{"formula": "Zn2SiO4", "sg": "Cmmm", "xc": "WC", "computed lowest direct band-gap energy E_dir [eV]": 1.920, "measured": "Zn2SiO4 (willemite, R-3): band gap = 5.4 eV"}
{"formula": "Cr3Si-type V3Ge", "xc": "HSE06", "cell volume per atom [A^3/atom]": 13.1, "measured": "volume = 13.55 Å³/atom (diffraction)"}
{"formula": "Pb2GeSe2Te", "sg": "P3m1", "xc": "evGW0@r²SCAN", "computed band gap [eV]": 0.94}
{"formula": "ZnCd2Al2S6", "sg": "P1", "xc": "PBEsol", "formation energy [eV atom⁻¹]": -0.85}
{"formula": "SbTe3", "sg": "P4/mmm", "xc": "PET-MAD-S 1.6 (machine-learned potential)", "cell volume per atom [A^3/atom]": 31.8}
{"formula": "CaCdYZn", "sg": "P4mm", "case": "on the lattice of CaMgYZn", "xc": "r2SCAN", "near-Fermi-level density of states (DOS, window half-width ≈ 0.2 eV) [states/eV per atom]": 0.657, "average Fermi velocity [10⁵ m/s]": 4.153, "ħω_p (directional average) [eV]": 4.036, "Drude ħω_p (ab-plane component) [eV]": 4.125, "intraband plasma energy for polarisation parallel to the c axis [eV]": 3.852, "orientationally averaged ρλ figure of merit [10⁻¹⁶ Ω m²]": 17.00}
{"formula": "Sn3Si5", "sg": "R3m", "case": "at 8 GPa", "xc": "BLYP", "near-Fermi-level density of states (DOS, window half-width ≈ 0.2 eV) [states/eV per atom]": 0.024}
{"formula": "cubic CdO2", "sg": "Pa-3", "case": "-3.6% biaxial strain in the (110) plane", "xc": "vdW-DF-C09", "cell volume per atom [A^3/atom]": 12.2}
{"formula": "SrCdIn2Ge", "sg": "I4mm", "xc": "PBEsol", "formation energy [eV atom⁻¹]": -0.31}
{"formula": "Mn2FeAl", "sg": "F-43m", "xc": "PET-OMat-S (machine-learned potential)", "cell volume per atom [A^3/atom]": 11.7}
{"formula": "NiAl2", "sg": "P21/m", "xc": "r2SCAN", "resistivity ρ at 300 K [μΩ-cm]": 21.3}
{"formula": "PbHfO3", "sg": "R3c", "xc": "HSE06", "computed band gap [eV]": 4.02, "measured": "PbHfO3 (perovskite, Pbam): band gap = 3.4 eV (optical measurement)"}
{"formula": "3R-WS2", "case": "+2.4% uniaxial strain along [1-100]", "xc": "LDA", "strain energy per atom [meV/atom]": 7.153, "uniaxial tensile stress (negative in compression) [GPa]": 5.558}
{"formula": "TiIrCoAl", "sg": "F-43m", "xc": "TPSS", "computed band gap [eV]": 0.00}
{"formula": "In2B2N2SbAs", "sg": "Cm", "xc": "r²SCAN+SOC", "near-Fermi-level density of states (DOS, window half-width ≈ 0.2 eV) [states/eV per atom]": 0.086}
{"formula": "Ni7Ge", "sg": "Fm-3m", "case": "+3.6% biaxial strain in the (001) plane, other dimensions held", "xc": "r2SCAN", "average nearest-neighbor distance ⟨dNN⟩ [Å]": 2.527, "d_min(Ge–first shell) [Å]": 2.527, "distance from Ge to its farthest first-shell neighbor [Å]": 2.571}